Computed values

We ran HSEsol on a neutral Mn vacancy in LiMn2InTe4 (I-42m) (32-atom cell) (remark: doubtful: the step to a band edge, which was taken from another method's bands, may not hold here) and found that its calculated gap between the highest occupied and lowest unoccupied levels is 0.156 eV.

When a (10-10)-oriented surface of TaNb5N6 (No. 189) (8.9 Å film) is calculated with PBE, the mean nearest-neighbour distance is 2.162 Å, the height difference between the highest and lowest nuclei in the film is 7.232 Å and the shortest interatomic distance is 2.062 Å.

We ran PBE on the (10-10) surface of RuIr (P-3m1) (9.4 Å film) and found that its WF is 5.01 eV.

When MgCd3Zn4O8 (P3m1) is calculated with PBEsol, the E_form is -1.43 eV/atom.

Measurements on Cs2TiF6 (P-3m1) find a volume of 18.59 Å³/atom (295 K, diffraction). When cesium hexafluorotitanate(IV) (No. 164) is calculated with PBEsol, the volume is 18.2 A^3/atom.

When a (10-10)-oriented surface of lithium hexafluorohafnate (No. 162) (8.6 Å film) is calculated with PBE, the conduction band minimum below the vacuum level is 0.95 eV.

As measured, LiF (Fm-3m) has an ionisation energy of 12 eV (approximate value, top of F 2p valence band). We ran PBE+D3(BJ) on a (001)-oriented surface of lithium fluoride (No. 225) (22.0 Å film) and found that its ionization energy is 7.62 eV.

When calcium zirconium trioxide (No. 140) is calculated with LDA, the calculated band gap is 3.67 eV.

We ran PBE on a neutral lithium interstitial (Li(i)) in zinc-blende scandium(III) nitride (No. 216) (32-atom cell) and found that its largest atomic spin magnetic moment is 0.042 μB.

When a neutral nitrogen-on-carbon antisite (N(C)) in Ti4C3N (No. 221) (32-atom cell, from the pure elements) is calculated with PBE (remark: doubtful: it includes the strain energy of another functional's geometry), the energy of formation is -1.95 eV.

When rock-salt YN (Fm-3m) is calculated with WC, the incompressibility is 171 GPa.

When zinc metasilicate (No. 161) is calculated with SevenNet-l3i5 (machine-learned potential), the elastic constant C44 is 106.5 GPa, the maximum zone-centre vibrational frequency of the computational cell is 762.4 cm^-1, the ν_H is 0.272, the speed of sound (longitudinal, polycrystalline) is 8.562 km/s, the speed of sound (shear waves, polycrystal) is 4.795 km/s and the θ_D from the mean sound velocity is 771.8 K.

When the (11-20) surface of Sn2SiC (R3m) (3.8 Å film) is calculated with PBE (remark: doubtful: it includes the strain energy of another functional's geometry), the surface energy σ is 0.53 J/m^2.

We ran PBE+D3(BJ) on an ultrathin sheet of β-triniobium octabromide (2 layers) and found that its mean nearest-neighbour distance is 2.621 Å, its thickness d from the bottommost to the topmost atom is 10.48 Å and its avg. interlayer spacing is 6.458 Å.

We ran r2SCAN on MoN (P3m1) and found that its density of states within about 0.4 eV of the Fermi energy is 0.524 states/eV per atom.

When In2GaSe3 (No. 8) is calculated with PBE+D3(BJ), the volume is 27.6 A^3/atom.